According to DFT-PBE, TbNiAs2 (space group P4/nmm) has an E_f of -0.88 eV/atom. According to r2SCAN+rVV10, CaLa2TiO6 (space group R-3) (remark: doubtful: it includes the strain energy of another functional's geometry) has an E_f of -3.66 eV/atom. Experiment gives NaSb (P21/c) a formation enthalpy of -64 kJ/mol (298 K, thermochemical tables). At the PBE+D3(BJ) level, NaSb (space group Fm-3m) shows an E_f of 0.22 eV/atom. At the PET-OMat-S (machine-learned potential) level, Ag5Al3 (space group C2) shows an E_f of -0.06 eV/atom. According to DFT-r2SCAN, La3ScO6 (space group Pm) has an E_f of -3.76 eV/atom. According to DFT-r2SCAN, KBiF4 (space group R-3m) has an E_f of -2.78 eV/atom. At the DFT (LDA) level, Y3Sc4AlN8 (space group Pmmm) (remark: doubtful: it includes the strain energy of another functional's geometry) shows an E_f of -2.01 eV/atom. According to WC, In4SiO8 (space group C2/m) (remark: doubtful: it includes the strain energy of another functional's geometry) has an E_f of -1.71 eV/atom. According to r2SCAN+SOC, TiGeSi (space group Fdd2) (remark: doubtful: it includes the strain energy of another functional's geometry) has an E_f of -0.43 eV/atom. According to DFT-PBE, CoRuSi2 (space group P4mm) has an E_f of -0.43 eV/atom. At the rSCAN level, Ca2TaO4 (space group Cmce) (remark: doubtful: it includes the strain energy of another functional's geometry) shows an E_f of -3.08 eV/atom. At the MACE-MPA-0 (machine-learned potential) level, Ta2WGeSi4 (space group Pmm2) shows an E_f of 0.02 eV/atom. At the DFT-PBE level, TaZr2C2N (space group P3m1) (remark: doubtful: it includes the strain energy of another functional's geometry) shows an E_f of -1.15 eV/atom. According to DFT (LDA), Zr2TiN3 (space group Immm) (remark: doubtful: it includes the strain energy of another functional's geometry) has an E_f of -2.11 eV/atom. At the DFT (LDA) level, ScIn2GaN4 (space group P3m1) shows an E_f of -0.75 eV/atom. According to DFT-PBEsol, Ga4C (space group R-3m) (remark: doubtful: it includes the strain energy of another functional's geometry) has an E_f of 0.30 eV/atom. According to DFT-PBE, PdZnAl (space group F-43m) has an E_f of -0.44 eV/atom. At the SevenNet-l3i5 (machine-learned potential) level, La6ZnGeC2 (space group P4/mmm) shows an E_f of -0.28 eV/atom. In the lab, ZnS (F-43m) shows a formation enthalpy of -202.9 kJ/mol (sphalerite, 298 K). According to DFT-PBE, sphalerite (ZnS) has an E_f of -0.82 eV/atom. According to r2SCAN+rVV10, LiSbSe2 (space group Cmme) (remark: doubtful: it includes the strain energy of another functional's geometry) has an E_f of -0.70 eV/atom. At the DFT-PBEsol level, MgCdZnTe3 (space group P3m1) shows an E_f of -0.51 eV/atom. According to DFT-PBE, GeC (space group Cm) has an E_f of 0.65 eV/atom. At the DFT-PBEsol level, ZnNb2Se6 (space group P4_2/mnm) (remark: doubtful: it includes the strain energy of another functional's geometry) shows an E_f of -0.48 eV/atom. According to DFT-r2SCAN, Ti2P2As3Cl3 (space group Cm) (remark: doubtful: it includes the strain energy of another functional's geometry) has an E_f of -0.66 eV/atom. According to RPBE, Hg2PBr (space group R3m) (remark: doubtful: it includes the strain energy of another functional's geometry) has an E_f of 0.01 eV/atom. According to PET-OMat-S (machine-learned potential), TaWRu (space group P3m1) has an E_f of 0.17 eV/atom. According to DFT-PBE, ordered Pt2Si0.5Ge0.5 (space group P-6m2) (remark: doubtful: it includes the strain energy of another functional's geometry) has an E_f of -0.27 eV/atom. At the DFT-r2SCAN level, a nanosheet of HfSnS2Se2 shows an E_f of -1.02 eV/atom. At the DFT-PBE level, HfMoPt8 (space group P-1) (remark: doubtful: it includes the strain energy of another functional's geometry) shows an E_f of -0.47 eV/atom. At the revPBE level, Li2SbNbO6 (space group R3) shows an E_f of -1.92 eV/atom. At the revPBE level, ordered Zr0.5Ti0.5Si2 (space group F222) (remark: doubtful: it includes the strain energy of another functional's geometry) shows an E_f of -0.50 eV/atom. At the rSCAN level, Ga6SbPSe4 (space group C2/m) (remark: doubtful: it includes the strain energy of another functional's geometry) shows an E_f of -0.31 eV/atom.